Computed values

titanium orthosilicate (TiSiO4) in F-43m was studied in DFT-LDA (remark: without LO-TO splitting), where its highest zone-center phonon frequency equals 1093 cm-1.
Within GGA-PBEsol, ZrSe in P63/mmc is found to have a volume of 19 Å³/atom.
When MnAu (CsCl type, tetragonally distorted at room temperature, P4/mmm) is measured, the ordered moment is 4.6 μB (for Mn, extrapolated to 0 K). MnAu in Pm-3m was studied in GGA-PBE (remark: not the ground state), where its density of states within about 0.2 eV of the Fermi level equals 0.553 states/eV per atom, its mean Fermi velocity equals 6.804 10⁵ m/s, its spin polarisation near the Fermi level equals -43.44 % and its largest spin moment on one atom equals 3.825 μB.
As measured, unstrained Mn3SnC (Pm-3m) has a band gap of 0 eV (a metal, no gap). Within GGA-PBE, Mn3SnC in Pm-3m (+2% biaxial strain in the (001) plane, other dimensions held) is found to have a calculated band gap of 0.0 eV.
Within GGA-PBEsol, Zr3TiZn8 in R3m is found to have a volume of 16 Å³/atom.
Sn3CuAu2 in P-3m1 (uniaxial [1-100] strain of +2%) was studied in PET-OMat-S (machine-learned potential), where its energy relative to the unstrained cell equals 1.634 meV/atom and its uniaxial stress, positive in tension equals 1.111 GPa.
Within PBE+D3(BJ), ordered CsZnSbSe0.5S2.5 in Cm (remark: doubtful) is found to have a mean electron effective mass of 0.26 m_e.
Experimentally, Zr (P63/mmc) has a volume of 23.28 Å³/atom (diffraction). Within PBEsol+SOC, hexagonal close-packed zirconium is found to have a volume of 22 Å³/atom.
In experiments on unstrained ScN (Fm-3m), the volume is 10.94 Å³/atom (diffraction). Within AM05, rock-salt scandium nitride (uniaxial [110] strain of -2.4%) is found to have a volume of 11 Å³/atom.
Within PET-OMAD-S (machine-learned potential), ordered Mg0.5Cd0.5In2Se4 in F-43m is found to have a lowest optical phonon at the zone centre (negative if imaginary) of 36.81 cm⁻¹.
Within r2SCAN meta-GGA, ReMoS2Se2 in P-6m2 is found to have a net magnetic moment of 0.1 μB/atom.
Within GGA-PBE, GeTaCSn in Pmm2 (5 GPa) is found to have a longest distance from Ta to its first shell of neighbours of 2.061 Å and a change in volume of -4.947 %.
TlPO3 in P-421c was studied in GGA-PBEsol, where its volume equals 16 Å³/atom.
Within optB88-vdW, SnBaS3 in P3m1 is found to have an elastic constant C11 of 42.39 GPa, an elastic constant C12 of 46.84 GPa, an elastic constant C13 of 32.84 GPa, an elastic constant C33 of 48.66 GPa and an elastic constant C44 of 12.78 GPa.
Within optB88-vdW, Te3MoO12 in R-3 (biaxially strained by +1% in the (0001) plane) is found to have a mean electron effective mass of 0.58 m_e.
ordered AlP0.8As0.2 in I-4 was studied in WC (remark: doubtful), where its mean electron effective mass equals 0.31 m_e.